Formula; Symmetry; Method; Volume [Å3/atom]; experiment
monoclinic gallium(III) sulfide; -; r2SCAN; 21.8; volume 21.34 Å³/atom (294 K, diffraction)
ZnAlAsSe; I212121; HSE06; 23.1; -